Simulation summary

Crystal & Symmetry & Case & Theory & Remark & Result & lab value \\
\hline
PbMgS$_{2}$ & Pmmn, No. 59 & +1% uniaxial strain along [100] & GGA-PBEsol & - & a-axis length 3.879 angstrom; lattice parameter b 5.685 angstrom; lattice parameter c 7.922 angstrom; volumetric mass density 5.620 g/cm^3; mean nearest-neighbour distance 2.664 angstrom; shortest S nearest-neighbour distance 2.598 angstrom & - \\
GaSBr & Pmmn, No. 59 & -3.6% uniaxial strain along [010], other dimensions held & PBE+D3(BJ) & doubtful & average ε$_{∞}$ 6.581; long-wavelength index of refraction (isotropic average) 2.565 & - \\
hexagonal GaP & - & - & DFT-LDA & - & mean atomic volume 20 Å^3/atom & GaP (F-43m): volume = 20.24 Å³/atom (diffraction) \\
HfZr2GeO8 & P-4m2 & at 16 GPa & PET-OMAD-S+D3(BJ) (machine-learned potential) & - & mean atomic volume 10 Å^3/atom & - \\